{"compound": "Sr-Pt-Ga compound SrPt2Ga2", "space_group": "P4/nmm, tetragonal", "method": "r2SCAN", "volume [Å³/atom]": 19.8}
{"compound": "K2Ag6S7", "space_group": "P3", "method": "r2SCAN", "volume [Å³/atom]": 27.1}
{"compound": "AlCsSiS4", "space_group": "C2, monoclinic", "method": "r2SCAN+rVV10", "volume [Å³/atom]": 33.0}
{"compound": "ZnCN2", "space_group": "I-42d, tetragonal", "method": "r2SCAN+rVV10", "volume [Å³/atom]": 12.8, "lab value": "volume 13.16 Å³/atom (293 K, diffraction)"}
{"compound": "zinc-blende BeSe", "space_group": "F-43m, cubic", "method": "r2SCAN", "volume [Å³/atom]": 17.2}
{"compound": "Mg-Co-Al compound Mg2Co3Al2", "space_group": "I4/mmm, tetragonal", "method": "r2SCAN", "volume [Å³/atom]": 13.4}
{"compound": "magnesium zinc telluride MgZnTe2", "space_group": "I-42d, tetragonal", "method": "r2SCAN+rVV10", "volume [Å³/atom]": 30.7}
{"compound": "CsHgAs", "space_group": "Cmcm", "method": "r2SCAN", "volume [Å³/atom]": 39.8}